Calculated properties

PBEsol predicts that CsRbTe3 (Cmc21) has a volume per atom of 40.9 Å^3/atom.

r²SCAN gives Ti3Ir2NiGa3 (P-62m) a calculated band gap of 0.00 eV.

PBEsol gives ZrRuCo4 (F-43m) a volume per atom of 12.4 Å^3/atom.

r²SCAN predicts that a Sb atom occupying a Sn lattice site (Sb_Sn) in NbNiSn (P63/mmc) (1 of 12 replaced) has a length of lattice vector a of 4.405 Å, a lattice parameter c of 5.818 Å, an average nearest-neighbor distance at the 3-coordinate dopant site of 2.544 Å and a ΔV/V (per-atom volumes) of -0.019 %.

PBEsol predicts that a (101) slab of Zr5RuFe4 (P4/mmm) (9.3 Å thick film) has a specific surface energy of 2.69 J m-2.

PBEsol gives a (100) slab of ScTi2PtN (I4/mcm) (8.5 Å thick film) a WF of 3.07 eV.

HISS gives a (11-20) slab of ordered Cd0.75Hg0.25Te (P3m1) (9.2 Å thick film) a calculated band gap of 2.36 eV. Experiment gives Cd0.75Hg0.25Te (alloy, F-43m) an optical gap of 1.15 eV (film, electrodeposited as x = 0.72, annealed at 300 C with Hg loss, optical absorption).

SG4 predicts that Ta3VN4 (P-6m2) has a softest optical mode frequency at q = 0 (negative if unstable) of 106.8 cm^-1.

PBEsol gives inverse Heusler Fe2CoAl a volume per atom of 11.1 Å^3/atom.

PBEsol predicts that a (11-20) slab of RbBrF6 (R-3m) (11.7 Å thick film) has a specific surface energy of 0.06 J m-2.

r²SCAN gives neutral In on the La site (In_La) in LaInAl (Pnma) (24-atom supercell) a mean outward NN displacement Δr around the defect of 0.000 Å and a maximum atomic displacement in the host lattice of 0.150 Å.

PBEsol predicts that neutral Zr on the Pb site (Zr_Pb) in Zr2PbC (P63/mmc) (32-atom supercell) has a N(E) within ~0.4 eV of EF of 0.504 states/eV per atom.

r²SCAN predicts that a Mn atom occupying an Al lattice site (Mn_Al) in Pd2Al (Pnma) (1 of 8 replaced) has a N(E) within ~0.4 eV of EF of 0.346 states/eV per atom, a DOS spin polarization near EF of 0.28 %, a net spin magnetic moment per cell of 4.491 μB and a largest local spin magnetic moment μ_spin of 4.011 μB.

TM predicts that a neutral vacant I site (Vac_I) (site 1 of 2) in CsAuI4O12 (C2) (36-atom supercell, elemental reference states) (remark: doubtful: it includes the strain energy of another functional's geometry) has an energy of formation of 3.88 eV.

r2SCAN+D3(BJ) predicts that a neutral vacant Se site (Vac_Se) (site 4 of 4) in Hf2ZrSnSe8 (P2/m) (24-atom supercell, elemental reference states) has an energy of formation of 4.18 eV.

HSE06 gives YPd3Ga4 (P4/mmm) a N(E) within ~0.4 eV of EF of 0.396 states/eV per atom.

r²SCAN predicts that a (100) slab of NbTe4 (P4/mcc) (19.5 Å thick film) has an avg. NN distance rNN of 2.892 Å, a separation of the film's two opposite outermost atomic planes of 17.37 Å and a min. internuclear distance of 2.855 Å.

HISS predicts that ZrPd2Cu (Pmmn) has a N(E) within ~0.4 eV of EF of 0.319 states/eV per atom.

r²SCAN predicts that Ag2CdAlTe4 (C2) has a volume per atom of 32.0 Å^3/atom.

PBEsol+DMFT predicts that a neutral Ni-on-Ta antisite (site 2 of 2) in Ta3NiS6 (P6322) (40-atom cell) has a maximum long-time d-shell magnetic moment in the paramagnetic phase of 0.602 μB and a maximum short-time (τ = 0) d-shell moment of 1.105 μB.

PBEsol gives MgGa (Cmcm) a volume per atom of 19.8 Å^3/atom. Measurements on MgGa (I41/a) find a volume of 19.16 Å³/atom (diffraction).

r2SCAN+SOC gives γ-MoC a N(E) within ~0.4 eV of EF of 0.215 states/eV per atom.

MACE-MPA-0 (machine-learned potential) predicts that Sc3CoAl3Sn2 (P-62m) has a softest optical mode frequency at q = 0 (negative if unstable) of 109.0 cm^-1.

HSE06 predicts that the (001) surface of TiNi4P2 (P42/mnm) (5.3 Å film) has a WF of 4.61 eV.